Simulation summary

- HfRu5Si4 in P4/mmm: r2SCAN meta-GGA (remark: doubtful) lattice constant c 15.20 Å
- tetragonal barium cobalt potassium nitride Ba₂CoKN in P4/mmm: BEEF-vdW volume 28 Å³ per atom
- tetragonal TiPt₈ intermetallic in I4/mmm, [001] axis strained uniaxially by +0.5%: PET-OMat-S (machine-learned potential) volume 15 Å³ per atom; vs experimental value: unstrained TiPt8 (I4/mmm): volume = 14.96 Å³/atom (diffraction)
- Fe2Co4AlGe in P4/nmm: PBEsol+DMFT largest lasting moment of a d shell in the paramagnet 2.576 μB, largest instantaneous moment of a d shell 2.769 μB
- trigonal Y₂Pt₃PdSn₂ intermetallic in P3m1: DFT (PBEsol) bulk modulus 139 GPa
- Ta8GaP3 in P422: r2SCAN meta-GGA volume 16 Å³ per atom
- BiSbS3, sheet: DFT (PBEsol) electron effective mass 0.16 electron masses
- monoclinic copper iodide CuI₂ in C2/m: r2SCAN meta-GGA (remark: doubtful: it includes the strain energy of another functional's geometry) formation energy -0.3 eV per atom
- Nb2CSe2 in R-3m: PBEsol+DMFT largest lasting moment of a d shell in the paramagnet 0.065 μB, largest instantaneous moment of a d shell 1.669 μB, mass enhancement of the quasiparticles 1.057
- CoPt7 in Fm-3m, +2% biaxial strain in the (001) plane, other dimensions held: HISS theoretical band gap 0.0 eV
- orthorhombic iron silicide FeSi₂ in Cmce: r2SCAN meta-GGA elastic Debye temperature 769.0 K; vs experimental value: Debye temperature = 630 K (0 K, calorimetric, heat capacity)
- CrNi6Sn in P4/mmm, +2% uniaxial strain along [001], other dimensions held: r2SCAN meta-GGA magnetic moment 0.3 μB per atom
- rhombohedral KCN in R3m: BEEF-vdW hole mass (harmonic mean over directions) 3.720 m_e
- cubic WNiCoCu intermetallic in F4̄3m, lattice parameters set to WRhCoCu values: PBEsol+SOC largest orbital moment on one atom, in size 0.062 μB
- trigonal ordered Hg₀.₅Mg₀.₅S₀.₂₅Se₀.₇₅ in P3m1: HSE06 hybrid DFT formation energy -0.9 eV per atom
- monoclinic lutetium bismuth oxide LuBiO₄ in P2₁/c: DFT (PBEsol) electron effective mass 0.26 electron masses
- orthorhombic barium lead titanium oxide BaPbTi₂O₆ in Amm2, [010] axis strained uniaxially by +0.8%: HSE03 theoretical smallest direct gap 3.590 eV
- triclinic C₄H₅N₃Se₅ in P1̄: HSE06+D3(BJ) theoretical band gap 1.5 eV
- ZrMo2Se4Te2 in Cm, +3% biaxial strain in the (010) plane: rVV10 volume 26 Å³ per atom
- tetragonal barium ruthenium zinc nitride Ba₂RuZnN in P4/mmm: HSE06 hybrid DFT formation energy -0.3 eV per atom
- TaW4V4 in I4/mmm: r2SCAN meta-GGA volume 15 Å³ per atom
- trigonal GaIn₂Se₂S in P3m1: r2SCAN+D4 theoretical band gap 1.0 eV
- rhombohedral hafnium tin platinum selenide HfSnPtSe₆ in R3, at a pressure of 1 GPa: rev-vdW-DF2 (remark: doubtful: the gap is so narrow that the bands may be inverted) hole mass (harmonic mean over directions) 0.337 m_e
- cubic V₂Si₂O₇ in Fd3̄m: r2SCAN meta-GGA formation energy -2.8 eV per atom